Computed values

Al2 O12 W3 (Pbcn); r2SCAN; volume per atom: 15.4 Å3/atom
Al2Si34C35O (Pm); r2SCAN; volume per atom: 10.4 Å3/atom
Al1 Mn1 Ti1 (P4₁22); r2SCAN; volume per atom: 15.3 Å3/atom
KCuTiSe2S (Cmcm); r2SCAN; volume per atom: 21.6 Å3/atom
Al1 Ti3 (P6₃/mmc); r2SCAN; volume per atom: 16.6 Å3/atom; vs measured: volume 16.72 Å³/atom (300 K, diffraction)
Cu1 K2 O8 V2 (P2₁); r²SCANh; volume per atom: 15.5 Å3/atom
C14 Rb2 Te3 (P1); r²SCAN+rVV10; volume per atom: 20.1 Å3/atom
Na2 O3 Ti1 (Cc); r2SCAN; volume per atom: 14.6 Å3/atom
N4 Sn3 Ta8 (P3̄); r2SCAN; volume per atom: 16.1 Å3/atom
Mg3 Mo7 O24 (R3); r²SCAN+U; volume per atom: 18.2 Å3/atom
C7 Ca3 Hf7 O3 (P4/mmm); r2SCAN; volume per atom: 12.8 Å3/atom
O2 Ti1 (I4/mmm); r2SCAN; volume per atom: 11.9 Å3/atom; vs measured: O2 Ti1 (P42/mnm): volume 10.39 Å³/atom (diffraction)